At the Stillinger-Weber (force field) level, zinc-blende ZnS (F4̄3m) (biaxial ε∥ = +2.4%, (001) plane) (remark: without LO-TO splitting) shows a highest zone-center phonon of 467 cm-1. Experiment gives unstrained ZnS (F-43m) a highest zone-centre phonon of 276.9 cm⁻¹ (inelastic neutron scattering at room temperature).